Calculated properties

Compound & Symmetry & Method & Result & measured \\
\hline
CSi$_{3}$Ti$_{5}$ & P6$_{3}$/mcm & DFT (r2SCAN) & density 4.50 g/cm³; energy above competing phases -15 meV/atom; cohesive energy 5.87 eV/atom; states at Fermi level 0.56 per eV per atom & - \\
EuTa$_{2}$O$_{6}$ (europium tantalum oxide) & P4/mmm & DFT (r2SCAN) & formation energy -3.26 eV/atom & - \\
BaMg$_{4}$P$_{2}$Si & P4/mmm & DFT (r2SCAN) & volume 23.1 Å³/atom & - \\
Rb2MnCl6 & Fm-3m & r2SCAN+U & volume 27.1 Å³/atom & volume = 26.45 Å³/atom (diffraction) \\
Li2InAlSn2 & P-4m2 & DFT (r2SCAN) & formation energy -0.26 eV/atom & - \\
Ni8H & P-3m1 & DFT (r2SCAN) & density 9.03 g/cm³; energy above competing phases 47 meV/atom; cohesive energy 4.35 eV/atom; states at Fermi level 1.12 per eV per atom & - \\
Rb-Ce-Ga compound RbCeGa$_{8}$ & Cmmm & DFT (r2SCAN) & formation energy -0.33 eV/atom & - \\
GeNiO$_{3}$ & R-3 & DFT (r2SCAN) & net magnetic moment 0.00 μB/atom & - \\
NaNi$_{3}$O$_{5}$ (sodium nickel oxide) & P2$_{1}$/m & r2SCAN+U & net magnetic moment 0.33 μB/atom & - \\
BaAuP (barium gold phosphide) & P6$_{3}$/mmc & r2SCAN+rVV10 & formation energy -1.04 eV/atom & - \\
YBe$_{2}$C$_{2}$ (yttrium beryllium carbide) & P-3m1 & DFT (r2SCAN) & volume 10.6 Å³/atom & - \\
O$_{4}$PoPt & P2/c & r2SCAN+rVV10 & density 10.26 g/cm³; energy above competing phases 90 meV/atom; cohesive energy 4.15 eV/atom & - \\
CF$_{2}$Sc$_{2}$ & P-3m1 & r2SCAN+rVV10 & shear modulus 64 GPa; Young's modulus 154 GPa & - \\
RbPuO$_{3}$ (rubidium plutonium oxide) & I4/mcm & DFT (r2SCAN) & largest atomic moment 2.72 μB; magnetisation 0.00 T & - \\
BaTiS$_{3}$ (barium titanium sulfide) & P6$_{3}$mc & r2SCAN+rVV10 & net magnetic moment 0.00 μB/atom & - \\
Tl$_{2}$Cu$_{6}$Zn$_{2}$Te$_{9}$ (thallium copper zinc telluride) & Immm & DFT (r2SCAN) & formation energy -0.17 eV/atom & - \\